MS2 predicts that ZrSn$_2$GeSi$_2$N$_8$ [Pm] has a computed E$_g$ of 1.54 eV.
PBE+D3(BJ) predicts that Cs2InBiBrCl5 [I4mm] has a computed E$_g$ of 1.38 eV.
PBE gives a nanosheet of BN [P$\bar{6}$m2] (layer count 3) a computed E$_g$ of 4.41 eV. When BN (P-6m2) is measured, the optical gap is 6.15 eV (nanostructure, 1 layer, 4 K, deep-UV reflectance contrast).
rev-vdW-DF2 gives a nanosheet of orthorhombic GeS (1 layer thick) a computed E$_g$ of 1.59 eV. As measured, GeS (Pnma) has a band gap of 1.6 eV (nanostructure, 60 layers, absorption edge).
PBE0@PBE gives CsCNS [Pnma] a computed E$_g$ of 6.17 eV.
PBE predicts that rutile-type SiO$_2$ has a computed E$_g$ of 5.40 eV. In experiments on it, the optical gap is 8.75 eV (single crystal, 290 K, optical absorption threshold).
PBEsol+D3(BJ) gives tetragonal GeS2 [I-42d] a computed E$_g$ of 2.38 eV. In experiments on GeS2 (amorphous), the optical gap is 3.2 eV (298 K, approximate).
PBEsol gives the (010) surface of Ca2In [Pnma] (5.3 Å film) a computed E$_g$ of 0.00 eV.
HSE06@PBE gives MgZnO$_2$ [Cmmm] a computed E$_g$ of 3.66 eV. When MgZnO2 (alloy, P63mc) is measured, the band gap is 4.5 eV (film).
PBE0@PBE predicts that SnGeS$_2$Se$_2$ [C2] has a computed E$_g$ of 3.19 eV.
r2SCAN predicts that GeSi$_3$ [P2/m] has a computed E$_g$ of 0.41 eV.
WC gives the (001) surface of galena (PbS) [Fm-3m] (8.9 Å film) a computed E$_g$ of 0.90 eV. Experiment gives bulk PbS (cubic, Fm-3m) a band gap of 0.41 eV (298 K).
PBE predicts that IrCu(11$\bar{2}$0) [P$\bar{6}$m2] (thickness t = 5.3 Å) has a computed E$_g$ of 0.00 eV.
rev-vdW-DF2 predicts that β-GaSe [P6$_3$/mmc] has a computed E$_g$ of 0.68 eV. When it is measured, the band gap is 2.09 eV (hexagonal).
HSEsol predicts that NaBiO$_2$ [P2$_1$/m] has a computed E$_g$ of 2.44 eV.
LDA (VWN) predicts that Cd$_2$ZnHgSSe$_3$ [Pm] (remark: doubtful: the gap is so narrow that the bands may be crossed or inverted) has a computed E$_g$ of 0.06 eV.